{"formula": "molybdenum chromium oxide MoCrO6", "sg": "Amm2", "case": "+1.2% biaxial strain in the (001) plane", "xc": "GGA-PBEsol", "lattice parameter a [Å]": 6.971, "b-axis length [Å]": 5.732, "unit-cell parameter c [Å]": 5.561, "ρ_calc [g/cm^3]": 3.646, "mean NN distance [Å]": 1.688, "smallest first-neighbour distance of chromium [Å]": 1.581}
{"formula": "yttrium gallium aluminum nitride YGaAlN3", "sg": "Cm", "case": "-0.75% uniaxial strain along [001]", "xc": "GGA-PBE", "lattice parameter a [Å]": 5.873, "b-axis length [Å]": 10.28, "unit-cell parameter c [Å]": 5.190, "ρ_calc [g/cm^3]": 4.825, "mean NN distance [Å]": 1.980, "smallest first-neighbour distance of nitrogen [Å]": 1.893}
{"formula": "intermetallic RuCo5Cu", "sg": "P-6m2", "case": "+2.4% shear strain between [0001] and [1-100]", "xc": "GGA-PBE", "density of states within about 0.4 eV of the Fermi energy [states/eV per atom]": 1.074, "spin polarization near EF [%]": -37.53, "maximum spin magnetic moment on a single atom [Bohr magnetons]": 1.658, "energy difference ΔE with respect to the unstrained lattice [meV/atom]": 1.560, "shearing stress [GPa]": 1.789}
{"formula": "tantalum vanadium nitride TaVN2", "sg": "P4/mmm", "case": "at 5 GPa", "xc": "PET-OMAD-S (machine-learned potential)", "volume [Å³ per atom]": 9.4}
{"formula": "lithium strontium niobium oxide Li2SrNb2O7", "sg": "I4/mmm", "xc": "GGA-PBE", "lattice parameter a [Å]": 3.978, "unit-cell parameter c [Å]": 18.32, "ρ_calc [g/cm^3]": 4.573, "mean NN distance [Å]": 2.045, "observed": "a = 3.958, c = 18.011 Å (diffraction)"}
{"formula": "molybdenum ruthenium nitride MoRuN2", "sg": "P3m1", "case": "at 20 GPa", "xc": "r²SCAN", "lattice parameter a [Å]": 2.826, "unit-cell parameter c [Å]": 11.05, "ρ_calc [g/cm^3]": 9.777, "mean NN distance [Å]": 2.055, "smallest first-neighbour distance of nitrogen [Å]": 1.964, "largest N–ligand distance in the first coordination shell [Å]": 2.243}
{"formula": "magnesium zinc chloride Mg2ZnCl6", "case": "2D sheet", "xc": "HSE06@PBE", "IP [eV]": 9.03}
{"formula": "Ga5AlP4As2", "sg": "Cm", "xc": "GGA-PBE", "harmonic average of the effective mass of holes over crystal directions [mₑ]": 0.195}
{"formula": "La2HfN2Se2", "sg": "P-6m2", "xc": "r²SCAN", "E_f [eV/atom]": -1.53}
{"formula": "barium lead zirconium oxide BaPbZr2O6", "sg": "Pmm2", "xc": "RPBE", "remark": "doubtful: it includes the strain energy of another functional's geometry", "E_f [eV/atom]": -2.72}
{"formula": "ordered Ge0.25Si0.75", "sg": "C2", "case": "-1.5% biaxial strain in the (001) plane", "xc": "GGA-PBEsol", "largest Ge–ligand distance in the first coordination shell [Å]": 2.454, "εzz (z normal to the (001) plane) [%]": 0.976}
{"formula": "potassium nickel arsenide K2NiAs2", "sg": "Cmcm", "xc": "GGA-PBE", "E_f [eV/atom]": -0.43}
{"formula": "Ga4C", "sg": "P-43m", "xc": "rev-vdW-DF2", "volume [Å³ per atom]": 16.4}
{"formula": "GdYbAl2O6", "sg": "P-3m1", "xc": "r²SCAN", "remark": "4f moments left out", "maximum spin magnetic moment on a single atom [Bohr magnetons]": 6.741}
{"formula": "intermetallic MnHg3", "sg": "P4/mmm", "xc": "RPBE", "remark": "doubtful: it includes the strain energy of another functional's geometry", "E_f [eV/atom]": 0.44}
{"formula": "zirconium tantalum titanium silicide ZrTa2TiSi4", "sg": "Pmm2", "case": "-1.5% uniaxial strain along [010]", "xc": "GGA-PBE", "largest Zr–ligand distance in the first coordination shell [Å]": 3.018, "⟨ε⊥⟩ [%]": 0.516}